Simulation summary

compound; symmetry; case; method; volume per atom [Å3/atom]; expt.
Y5Ti3N8; R-3m; C2/m order with 50% unlike pairs; GGA-PBEsol; 12.2; -
In2Te; Cmcm; under an applied pressure of 1 GPa; r²SCAN; 29.8; -
CuInCl4; C2/m; -; rev-vdW-DF2; 23.0; -
AlGa7Te3Se5; P3m1; -; rev-vdW-DF2; 27.1; -
perovskite VSrO3; -; -; MACE-MPA-0 (machine-learned potential); 12.1; volume 11.33 Å³/atom (diffraction)
Al2Nb; P6_422; -; r2SCAN+SOC; 16.8; -
Ga2AlCu4BS8; C2; -; MACE-MPA-0 (machine-learned potential); 17.7; -
ZnWO4; I41/a; -; GGA-PBEsol; 10.9; ZnWO4 (P2/c): volume 11.07 Å³/atom (293 K, diffraction)
SnZr2SSe5; Cm; ε_biax = +1.6% in the (001) plane; r2SCAN+D3(BJ); 26.3; -
HfCrF6; I4/mmm; spin-paired calculation; LDA+U; 15.3; -
Co6Sn5Al; Cmmm; no spin; r²SCAN; 14.3; -
Ta2HgO6; P4_2/mnm; -; GGA-PBEsol; 12.7; -